Calculated properties

| Compound | Symmetry | Case | Method | Remark | Maximum zone-center phonon frequency (no LO-TO splitting) [1/cm] | measured |
|---|---|---|---|---|---|---|
| tetragonal CoNiZn₂ | P4/mmm, tetragonal | - | SOGGA | without LO-TO splitting | 298 | - |
| tetragonal O₃RuSr | I4/mcm, tetragonal | biaxially strained by -1% in the (110) plane | r2SCAN meta-GGA | without LO-TO splitting | 690 | - |
| monoclinic LaNbSe₄ | C2/c, monoclinic | - | MACE-MPA-0 (machine-learned potential) | without LO-TO splitting | 223 | - |
| tetragonal BeGeOs | I4mm, tetragonal | - | MACE-MPA-0 (machine-learned potential) | without LO-TO splitting | 424 | - |
| tetragonal CuRh₂Si₂ | P4/mbm, tetragonal | - | DFT (PBEsol) | without LO-TO splitting | 487 | - |
| tetragonal La₃N₃Zn | P4/mmm, tetragonal | - | PET-OMat-S (machine-learned potential) | without LO-TO splitting | 486 | - |
| monoclinic Cs₂I₄Pb | C2/m, monoclinic | - | r2SCAN meta-GGA | without LO-TO splitting | 93 | - |
| tetragonal CFeMgNi₂ | P4/mmm, tetragonal | -1.5% axial strain in the [100] direction | MACE-MPA-0 (machine-learned potential) | without LO-TO splitting | 529 | - |
| trigonal Ga₂S₃TeTl₂ | P3m1, trigonal | 1.5 GPa | MACE-MPA-0+D3(BJ) (machine-learned potential) | without LO-TO splitting | 280 | - |
| monoclinic Ca₃Ge₂O₈Sr | Pm, monoclinic | - | MACE-MPA-0 (machine-learned potential) | without LO-TO splitting | 618 | - |
| tetragonal Bi₂MgSn | I4̄2d, tetragonal | - | DFT (PBEsol) | without LO-TO splitting | 230 | - |
| monoclinic Ge₂NbSi₂Ta | C2/m, monoclinic | - | DFT (PBEsol) | without LO-TO splitting | 314 | - |
| tetragonal Bi₂O₂Se | I4/mmm, tetragonal | +0.5% axial strain in the [100] direction | DFT (PBEsol) | without LO-TO splitting | 430 | - |
| tetragonal Al₂PtV | P4/mmm, tetragonal | - | DFT (PBEsol) | without LO-TO splitting | 371 | - |
| ZrSn2GeO8 | I-4 | - | DFT (PBEsol) | without LO-TO splitting | 727 | - |
| rhombohedral ordered AlP₀.₅Sb₀.₅ | R3m, rhombohedral | - | DFT (PBEsol) | without LO-TO splitting | 427 | - |
| trigonal CN₂Nb₂Ti | P3m1, trigonal | - | DFT (PBEsol) | without LO-TO splitting | 666 | - |
| cubic Mg₂Se₄Si | Fd3̄m, cubic | 1.5 GPa | PET-OMAD-S (machine-learned potential) | without LO-TO splitting | 401 | - |
| cubic InPd₃ | Pm3̄m, cubic | +1.6% [110] uniaxial strain, lateral dimensions fixed | r2SCAN meta-GGA | without LO-TO splitting | 189 | - |
| tetragonal Ag₂HgO₄ | I4₁/a, tetragonal | - | PET-OMat-S+D3(BJ) (machine-learned potential) | without LO-TO splitting | 588 | - |
| monoclinic BrIn₂S₄Sc | C2/m, monoclinic | in the ScBi₂S₄Br lattice | DFT (PBEsol) | doubtful: it relaxed to a cell whose proportions differ from the given one's by over 8%; without LO-TO splitting | 273 | - |
| hexagonal CaH₆LuNa | P6̄, hexagonal | - | DFT (PBEsol) | without LO-TO splitting | 1214 | - |
| NiPtF6 | R-3 | +0.75% biaxial strain in the (10-10) plane | r2SCAN meta-GGA | without LO-TO splitting | 585 | - |
| Mg2GeO4 | Fd-3m | +3% uniaxial strain along [001], other dimensions held | vdW-DF2 | without LO-TO splitting | 652 | unstrained Mg2GeO4 (Fd-3m): highest zone-centre phonon 777 cm⁻¹ (powder, Raman) |